Eu2CN2O2 (P-3m1): theory against experiment

Lattice constant a: calculated: GGA-PBEsol 3.781 Å | measured: 3.805 Å (powder X-ray diffraction)
Lattice constant c: calculated: GGA-PBEsol 8.216 Å | measured: 8.252 Å (powder X-ray diffraction)